MoPt2-type VPt2: theory against experiment

### Volume
| source | value | notes |
|---|---|---|
| measured | 14.39 Å³/atom | diffraction |
| SCAN | 14.21 Å³/atom | calculated |
| vdW-DF-cx | 14.28 Å³/atom | calculated |
| LDA | 13.86 Å³/atom | calculated |
| vdW-DF3-opt2 | 14.39 Å³/atom | calculated |
| PBE0 | 14.67 Å³/atom | calculated |
| PBEsol | 14.17 Å³/atom | calculated |
| HSE06 | 14.23 Å³/atom | calculated |
| MACE-MPA-0 (a learned potential that was trained on PBE), at its own relaxed structure and not DFT's | 14.7 Å³/atom | calculated |
| revPBE | 14.89 Å³/atom | calculated |
| r2SCAN | 14.55 Å³/atom | calculated |
| PBE | 14.7 Å³/atom | calculated |
| MEAM (force field) | 14.38 Å³/atom | calculated |
| vdW-DF2 | 16.04 Å³/atom | calculated |
| RPBE | 14.96 Å³/atom | calculated |

### Formation energy
| source | value | notes |
|---|---|---|
| measured | -111.6 kJ/mol, or -0.3856 eV/atom | formation enthalpy, direct synthesis calorimetry at 1473 K |
| HSE06 | -0.645 eV/atom | calculated |
| r²SCAN+D4 | -0.617 eV/atom | calculated |
| HSE06+D3 | -0.719 eV/atom | calculated |
| vdW-DF2 | -0.487 eV/atom | calculated |
| LDA | -0.581 eV/atom | calculated |
| HSE06, corrected for spin-orbit coupling | -0.706 eV/atom | calculated |
| PBEsol | -0.575 eV/atom | calculated |
| PET-MAD-S 1.6 (machine-learned potential) | -0.589 eV/atom | calculated |
| HSEsol | -0.714 eV/atom | calculated |
| MACE-MPA-0 (machine-learned potential) | -0.538 eV/atom | calculated |
| r²SCAN-L | -0.54 eV/atom | calculated |
| PET-OMATPES (a learned potential that was trained on r²SCAN), at its own relaxed structure and not DFT's | -0.598 eV/atom | calculated |
| PBE | -0.557 eV/atom | calculated |
| RPA@r²SCAN | -0.606 eV/atom | calculated |